Simulation summary

Within optB88-vdW, manganese phosphorus trisulfide (C2/m, monoclinic) is found to have a length of lattice vector a of 6.048 angstrom, a b-axis lattice constant of 10.486 angstrom, a unit cell dimension c of 6.770 angstrom and an angle between the a and c axes of 107.17 deg. When MnPS3 (C2/m) is measured, a = 6.077, b = 10.524, c = 6.796 Å (on the paper's own axes).

perovskite rubidium cobalt fluoride was studied in AM05, where its atomic volume equals 13.8 Å^3/atom.